Simulation summary

spinel nickel orthogermanate, -1.6% (001) biaxial strain
functional: PBEsol
density ρ: 6.219 g/cm^3
mean nearest-neighbour distance: 1.854 Å
d_min(Ge–first shell): 1.790 Å
maximum first-shell bond length around germanium: 1.790 Å
lattice strain perpendicular to the (001) planes: 1.655 %

cubic CsO4Cl, +1.6% (001) biaxial strain
functional: PBE
density ρ: 2.853 g/cm^3
mean nearest-neighbour distance: 1.786 Å
d_min(Cs–first shell): 3.383 Å
maximum first-shell bond length around cesium: 3.472 Å
lattice strain perpendicular to the (001) planes: -0.788 %
experiment: unstrained CsO4Cl (phase not stated): density 3.327 g/cm³ (277 K, orthorhombic)

yttrium dicarbide in P6/mmm
functional: r²SCAN
density ρ: 5.716 g/cm^3
mean nearest-neighbour distance: 2.111 Å
lattice parameter a: 3.229 Å
unit cell dimension c: 3.633 Å
⟨d_NN⟩ (C site, 3-fold coordination): 1.864 Å
experiment: YC2 (I4/mmm): density 4.58 g/cm³ (X-ray density)

CuCr4AlTe8 (copper chromium aluminum telluride) in F-43m, -2.4% strain applied along the [110] axis
functional: PBE
density ρ: 6.004 g/cm^3
mean nearest-neighbour distance: 2.654 Å
d_min(Cu–first shell): 2.615 Å
maximum first-shell bond length around copper: 2.615 Å
average lateral strain: 0.789 %

GaAl2P3 in P3m1
functional: LDA
density ρ: 3.011 g/cm^3
mean nearest-neighbour distance: 2.345 Å
lattice parameter a: 3.833 Å
unit cell dimension c: 9.388 Å
⟨d_NN⟩ (Ga site, 4-fold coordination): 2.344 Å

Fe5Ni3 intermetallic in Cmmm
functional: PBE
density ρ: 8.210 g/cm^3
mean nearest-neighbour distance: 2.425 Å
lattice parameter a: 6.011 Å
b-axis lattice constant: 7.815 Å
unit cell dimension c: 3.921 Å
⟨d_NN⟩ (Ni site, 8-fold coordination): 2.488 Å

TmHg intermetallic in Pm-3m
functional: LDA
density ρ: 13.00 g/cm^3
mean nearest-neighbour distance: 3.130 Å
lattice parameter a: 3.614 Å
⟨d_NN⟩ (Hg site, 8-fold coordination): 3.130 Å
experiment: a = 3.632 Å (diffraction)

YHfRu2 intermetallic in P4/mmm
functional: PBE
density ρ: 10.65 g/cm^3
mean nearest-neighbour distance: 2.838 Å
lattice parameter a: 3.300 Å
unit cell dimension c: 6.726 Å
⟨d_NN⟩ (Y site, 8-fold coordination): 2.959 Å